DFT results

[r2SCAN] Mn2Fe2PtZn [P4/nmm]: volume = 13.5 Å³/atom
[r2SCAN] CsCO2N4 [P-1]: volume = 15.3 Å³/atom [experiment: volume = 15.01 Å³/atom (153 K, diffraction)]
[r²SCAN+U] Ni3Mo2O8(TeO3) [C2/m]: volume = 12.1 Å³/atom [experiment: volume = 12.08 Å³/atom (293 K, diffraction)]
[r²SCAN+rVV10] TaOF3 [I4/m]: volume = 13.3 Å³/atom
[r²SCAN+rVV10] Ca2Bi4O7I2 [Cm]: volume = 20.5 Å³/atom
[r²SCAN+rVV10] Sr3C6Se2Cl2 [P-3m1]: volume = 20.7 Å³/atom
[r²SCAN+rVV10] LiMn2Br2Cl4 [P1]: volume = 22.8 Å³/atom
[r²SCAN+U] MgMnCrO4 [C2/c]: volume = 10.6 Å³/atom
[r2SCAN] RbTaF6 [R-3]: volume = 16.3 Å³/atom
[PBE] KFeOF2 [P4/mmm]: volume = 13.4 Å³/atom
[r2SCAN] ThPt2Si [Cmcm]: volume = 19.5 Å³/atom
[r2SCAN] Li6NbPS8 [P-42m]: volume = 20.7 Å³/atom